DFT results

Sn2GeO6 in Pbcn was studied in HSE06, where its calculated band gap equals 3.18 eV.
Within r2SCAN, MnNb$_{11}$As$_{2}$Te$_{14}$ in No. 6 is found to have a volume of 25.5 Å³ per atom.
Within a fit to the RPA's screening (on r2SCAN's bands), Zn$_{8}$In$_{3}$Ga$_{5}$O$_{20}$ in No. 194 is found to have an inverse range of the screening of 1.39 Å⁻¹.
Sc$_{2}$Zr$_{2}$C$_{3}$Cl$_{2}$ in No. 164 was studied in r2SCAN+rVV10, where its mean surface energy of the equilibrium shape equals 0.36 J/m², its share of the equilibrium shape on its main form of face equals 82 %, its flatness of the equilibrium shape equals 8.8, its elongation of the equilibrium shape equals 1 and its sphericity of the equilibrium shape equals 0.46.
Within r2SCAN, interstitial He in CaNi9Rh3Ge2As5 in Pm (remark: in a cell of 40 atoms) is found to have a binding energy of one added He atom of -0.42 eV and a volume that one added He atom takes up of 1.9 Å³.
Within a hybrid's calculation of manganese's light (HSE06 ΔSCF on r2SCAN+U's structure, scaled to measurement), Cd$_{2}$Ta$_{2}$O$_{7}$ in No. 227 is found to have an energy of Mn²⁺'s emission of 2.35 eV.
Within r2SCAN+D4, VSbO$_{4}$ in No. 15 is found to have a volume of 12.9 Å³ per atom.
ZrSe in No. 109 was studied in r2SCAN, where its volume equals 20.1 Å³ per atom.